Calculated properties

Calculations on Rb2NaScF6 (Fm-3m) with HSE06 hybrid DFT yield a volume per atom of 16.2 Å^3/atom.

With r2SCAN meta-GGA, we obtain for Cu3V2O8 (P21/c) a volume per atom of 11.5 Å^3/atom. Measurements on it find a volume of 11.40 Å³/atom (diffraction).

With r2SCAN+rVV10, we obtain for CsCuHgSe2 (Cccm) a volume per atom of 26.7 Å^3/atom.

Calculations on CsMnFeP2 (Cmme) with r2SCAN+rVV10 yield a volume per atom of 22.7 Å^3/atom.

Calculations on Fe2SnU2 (P4/mbm) with r2SCAN meta-GGA yield a volume per atom of 19.1 Å^3/atom. In the lab, it shows a volume of 18.34 Å³/atom (diffraction).

With DFT (PBE), we obtain for Ba2InBSe5 (Pmc21) a volume per atom of 30.6 Å^3/atom.

With r2SCAN+U, we obtain for Cl6CrMn2 (C2/m) a volume per atom of 24.1 Å^3/atom.

With r2SCAN+U, we obtain for CrO3V (P2/c) a volume per atom of 9.9 Å^3/atom.

Calculations on Ba2EuMoO6 (Fm-3m) with r2SCAN meta-GGA yield a volume per atom of 15.4 Å^3/atom.

With DFT (PBE), we obtain for simple hexagonal silicon a volume per atom of 15.1 Å^3/atom. When Si (Fd-3m) is measured, the volume is 20.02 Å³/atom (diffraction).

Calculations on GaMn2NbTi (I4mm) with r2SCAN meta-GGA yield a volume per atom of 14.5 Å^3/atom.

With r2SCAN+rVV10, we obtain for CsLaS2 (R-3m) a volume per atom of 32.3 Å^3/atom.

Calculations on Y4MgSe3S4 (Cm) with r2SCAN meta-GGA yield a volume per atom of 26.2 Å^3/atom.

With r2SCAN+U, we obtain for NiMnF8 (Imm2) a volume per atom of 11.0 Å^3/atom.

With r2SCAN meta-GGA, we obtain for AlCrVTe4 (Pmc21) a volume per atom of 28.1 Å^3/atom.

With r2SCAN meta-GGA, we obtain for Ca4Ge6Ir7 (Im-3m) a volume per atom of 17.1 Å^3/atom.